rock-salt InN (Fm-3m)
functional: GGA-PBEsol
polycrystalline longitudinal sound velocity: 6.104 km s⁻¹
transverse wave speed cT in a polycrystalline solid: 3.497 km s⁻¹
Debye temperature from elastic constants: 498.5 K
observed: InN (P63mc): Debye temperature = 660 K (calorimetric, fit over narrow temperature range, heat capacity Debye fit)

ordered Mg0.5Hg0.5Se (#156), uniaxial [1-100] strain of -2.25%, laterally clamped
functional: HSE06@PBE
calculated smallest direct gap: 1.133 eV

zinc blende HgSe (#216)
functional: GGA-PBE
mean atomic volume: 31.0 Å3/atom
observed: volume = 28.15 Å³/atom (diffraction)

ordered Ta0.25Nb0.75N (#166), 7.5 GPa
functional: r²SCAN
mean atomic volume: 10.5 Å3/atom

SiS2 (P63/mmc)
functional: LDA
N(E) within ~0.2 eV of EF: 0.163 states/eV per atom

GaAlO3 (#155), ordered R32 structure with 88% unlike-atom pairs
functional: BLYP
calculated E_gap: 4.03 eV
observed: GaAlO3 (alloy, R-3c): band gap = 6.45 eV (film, XPS energy-loss onset)

InGaSe2 (P-6m2)
functional: HSE03
calculated smallest direct gap: 1.106 eV

BiMnO3 (#161)
functional: LDA
net spin moment: 0.80 μB per atom
observed: BiMnO3 (monoclinic perovskite, C2/c): saturation moment per atom = 0.72 μB

HfTaNb5N7 (#8)
functional: MACE-MPA-0 (machine-learned potential)
mean atomic volume: 11.2 Å3/atom

ZnSiO3 (#72)
functional: GGA-PBE
calculated smallest direct gap: 3.678 eV

hexagonal close-packed Ru, 4 GPa
functional: GGA-PBE
mean atomic volume: 13.6 Å3/atom
observed: Ru (P63/mmc) at ambient pressure: volume = 13.57 Å³/atom (diffraction)

Ta2WCN2 (#6), uniaxial [001] strain of +3.6%, laterally clamped
functional: r²SCAN
remark: doubtful
strain-induced change in total energy: 23.68 meV atom⁻¹

ordered Cd0.5Zn0.5WO4 (#3), (100) biaxial strain, ε∥ = +1.6%, ε⊥ = 0
functional: PET-MAD-S 1.6 (machine-learned potential)
strain-induced change in total energy: 5.452 meV atom⁻¹
mean in-plane stress (negative in compression): 4.443 GPa

LiC (#71), +2% isotropic strain within the (010) plane
functional: GGA-PBEsol
mean atomic volume: 11.8 Å3/atom
observed: unstrained LiC (Immm): volume = 11.99 Å³/atom (diffraction)

rock salt RbF, -1% isotropic strain within the (110) plane
functional: RPBE+D3
me*: 0.51 mₑ

hunchunite (Au2Pb), -1.6% isotropic strain within the (001) plane
functional: r²SCAN
mean nearest-neighbor separation: 2.964 Å
shortest Pb–neighbor distance in the first coordination shell: 3.294 Å
longest Pb–neighbour distance in the first coordination sphere: 3.471 Å

CeRuPO (#129), 5 GPa
functional: LDA
remark: doubtful: the average over energy may be far from the value at the Fermi level itself, and can even change the other way
N(E) within ~0.2 eV of EF: 1.031 states/eV per atom
spin polarization around the Fermi energy: 35.89 %

Ag5PS4I2 (#38), -1% isotropic strain within the (001) plane
functional: HSE06@PBE
calculated smallest direct gap: 2.446 eV

Sn4ZnSe5 (I4/mmm), at 2 GPa
functional: r²SCAN
mean atomic volume: 25.4 Å3/atom

SrAu5 (#191), +1.5% [0001] uniaxial strain
functional: r²SCAN
remark: without LO-TO splitting
highest phonon wavenumber at q = 0 (without LO–TO splitting): 177 cm⁻¹

ScSbSe2Te (#160), uniaxial [1-100] strain of +2.25%, laterally clamped
functional: HSEsol
calculated smallest direct gap: 0.792 eV

TlInGeCl3I3 (#160), -2% isotropic strain within the (0001) plane
functional: rev-vdW-DF2
ε⊥ (normal to the (0001) plane): 1.062 %

SiSn (F-43m)
functional: LDA
formation enthalpy: 0.14 eV atom⁻¹

FeTi2S3Se (#8)
functional: GGA-PBEsol
mean atomic volume: 15.1 Å3/atom